{"compound": "AlHf2NbO8", "space_group": "I-4m2", "system": "(001)-plane biaxial strain: -2.4%, cell clamped out of plane", "method": "DFT (PBEsol)", "strong-absorption onset (α = 10 μm⁻¹) [eV]": 4.158, "power reflection coefficient at 589 nm [%]": 14.25, "refractive index at a wavelength of 589 nm": 2.213, "extinction coefficient κ (λ = 589 nm)": 0.000, "refractive index at a wavelength of 193 nm": 2.544, "extinction coefficient κ (λ = 193 nm)": 0.995}
{"compound": "SrAlO3", "space_group": "Pm-3m", "method": "DFT-LDA", "density of states N(E) averaged over approximately E_F ± 0.2 eV [states/eV per atom]": 0.774}
{"compound": "Cd3Zn2Se3Te2", "space_group": "R3m", "method": "DFT (PBEsol)", "V/N [Å³/atom]": 22.5}
{"compound": "La2MoO6", "space_group": "I-42m", "method": "EV93", "calculated bandgap [eV]": 3.70, "lab value": "band gap 3.65 eV (powder, absorption edge from reflection spectrum)"}